Calculated properties

Compound; Space group; Functional; Mean atomic volume [Å³ per atom]; experiment
rock-salt CdS; Fm-3m; mBEEF; 20.7; CdS (F-43m): volume 24.81 Å³/atom (diffraction)
Al; Fm-3m; r²SCAN; 15.9; volume 16.60 Å³/atom (diffraction)
BaCu₂Ni; R3̄m; SCAN; 20.2; -
Cd₂Mg₂Te₅Zn; R3m; r²SCAN; 33.3; -